First-principles data

compound & space group & measured & functional & result \\
\hline
V$_3$Sb(PO$_4$)$_6$ & P1 & - & r2SCAN & enthalpy of formation -2.32 eV per atom \\
Sn$_5$Po$_6$ & C2/m & - & r2SCAN+rVV10 & 5s-projected local density of states at the Fermi level per eV per tin atom 0.26; 5p-projected local density of states at the Fermi level per eV per tin atom 0.16; 6p-projected local density of states at the Fermi level per eV per polonium atom 0.70 \\
CrVO4-type VPO4 & Cmcm & ordered moment 0.8 μB (for V, 2 K, neutron powder diffraction) & r2SCAN+U & largest sphere-integrated spin magnetic moment 1.52 μ_B; energy change from the most favourable altermagnetic order to the most favourable competing order -2.2 meV per magnetic atom \\
Mg6AlBi & Amm2 & - & r2SCAN & unscreened free-electron (Drude) plasma energy 5.64 eV; minimum Drude plasma frequency over polarization directions 5.30 eV; lowest volume plasmon energy E$_p$ 11.90 eV; Q$_{LSP}$ (−ε′/ε″) at 633 nm 1.1; α$_s$ (opaque sample) 19 %; T$_{vis}$ of a 10 nm film 14 % \\
PdRhTe & P2$_1$/m & - & r2SCAN & Drude plasma frequency 4.07 eV; r.m.s. Fermi speed 4.31 ×10⁵ m/s; ρλ 14.3 ×10⁻¹⁶ Ω m²; lowest plasma frequency ω$_p$ 3.06 eV; ω$_p$,max 4.99 eV; resistivity–mean free path product along the best axis 10.2 ×10⁻¹⁶ Ω m² \\
LuBiO$_3$ & R$\bar{3}$ & - & r2SCAN & magnitude of C$_Q$(Bi) 325 MHz; frequency of the uppermost Bi NQR line 54.1 MHz; V$_{zz}$ at the O nucleus 3.87 ×10²¹ V/m²; EFG asymmetry (O) 0.74; magnitude of C$_Q$(O) 2.40 MHz; frequency of the uppermost O NQR line 0.662 MHz \\
BaCuMg$_2$Se$_4$ & Cmcm & - & r2SCAN & absorptive part of the interband relative permittivity at 3 eV 0.44; absorptive part of the interband relative permittivity at 5 eV 8.9 \\
Ca$_2$Au$_7$In & P$\bar{4}$m2 & - & r2SCAN & 5d-projected electron count per Au site in the occupied bands 9.8; mean energy of the filled gold 5d states measured from the Fermi level -4.53 eV; 5s-projected electron count per In site in the occupied bands 1.4; mean energy of the filled indium 5s states measured from the Fermi level -5.62 eV; 5p-projected electron count per In site in the occupied bands 2.4; mean energy of the filled indium 5p states measured from the Fermi level -3.57 eV \\
Sn$_4$As$_3$Se & Cmmm & - & r2SCAN+rVV10 & Drude plasma frequency 6.65 eV; r.m.s. Fermi speed 10.9 ×10⁵ m/s; ρλ 12.5 ×10⁻¹⁶ Ω m²; lowest plasma frequency ω$_p$ 6.57 eV; ω$_p$,max 6.80 eV; resistivity–mean free path product along the best axis 12.5 ×10⁻¹⁶ Ω m² \\
LiBH$_4$ & Pnma & - & r2SCAN with spin–orbit coupling & valence-band spin splitting 0.00 meV; valence-band spin-splitting constant 0.00 eV Å; magnitude of the conduction-band spin splitting 0.00 meV; spin-splitting strength α in the conduction band 0.00 eV Å \\
VMnB4 & P6/mmm & - & r2SCAN & V/N 7.8 Å3/atom \\
ScSe$_3$ & Cmcm & - & r2SCAN+rVV10 & nearest-neighbour Se–Se distance 2.68 angstrom; NN Sc–Se separation 2.80 angstrom \\
Ag$_3$BO$_3$ & P6$_3$/mmc & - & r2SCAN+rVV10 & Drude plasma frequency 0.93 eV; r.m.s. Fermi speed 2.12 ×10⁵ m/s; ρλ 193 ×10⁻¹⁶ Ω m²; lowest plasma frequency ω$_p$ 0.84 eV; ω$_p$,max 0.97 eV; resistivity–mean free path product along the best axis 161 ×10⁻¹⁶ Ω m² \\
Ba$_4$ZnSi$_3$ & Pmm2 & - & r2SCAN & average net Bader charge per Ba atom 1.11 e; average net Bader charge per Zn atom -0.74 e; average net Bader charge per Si atom -1.24 e \\
RbMgTiF$_6$ & Imma & - & r2SCAN+U shifted to the HSE06 gap & n$_a$(589 nm) 1.45; index of refraction for b-polarized light (589 nm) 1.43; refractive index along the c axis at 589 nm 1.44 \\
PdGeS3 & Cmc21 & - & r2SCAN with spin–orbit coupling & valence-band spin splitting 0.00 meV; magnitude of the conduction-band spin splitting 42 meV \\
LaMn$_2$Si$_3$ & Cmcm & - & r2SCAN & largest sphere-integrated spin magnetic moment 2.25 μ_B; energy change from the most favourable altermagnetic order to the most favourable competing order -366 meV per magnetic atom \\
BaNiGa$_3$ & Cmcm & - & r2SCAN & NN Ni–Ga separation 2.45 angstrom; NN Ba–Ga separation 3.32 angstrom \\
Y$_2$Ga$_5$ & C2/m & - & r2SCAN & absorptive part of the interband relative permittivity at 3 eV 21; absorptive part of the interband relative permittivity at 5 eV 9.0 \\
Cs$_3$Pb$_2$CuF$_9$ & C2/m & - & r2SCAN+U & V/N 19.6 Å3/atom \\
C10H12N4O5S & P1 & - & r2SCAN+rVV10 shifted to the HSE06 gap & optical absorption edge at 1 μm⁻¹ (direct transitions only) 4.27 eV; theoretical absorption onset relative to the band gap 0.10 eV; optical absorption edge at 10 μm⁻¹ (direct transitions only) 4.27 eV; direct absorption coefficient at 589 nm 0.00 per μm; ideal solar conversion efficiency of a 0.5 micron thick PV cell without phonon-assisted absorption 0.0 % \\
Cs4Y2O4(O2) & C2/m & - & r2SCAN with spin–orbit coupling & r2SCAN-calculated gap including spin-orbit effects 3.16 eV \\
Mg$_2$VNi$_3$Sb$_3$ & Cc & - & r2SCAN & E$_{hull}$ 0.0 meV/atom; E$_{coh}$ per atom 3.73 eV per atom; density 6.76 g/cc; DFT+SOC formation energy -0.426 eV per atom \\
AuRhTeO6 & P-31c & - & r2SCAN & linear pressure coefficient of E$_g$ 17.1 meV/GPa; theoretical change in band gap per unit volumetric strain -2.23 eV; theoretical slope of the minimum direct gap vs. ln(V/V$_0$) -2.23 eV; volume scaling exponent of the magnetic moment -1.53; inverse volume compressibility 130 GPa \\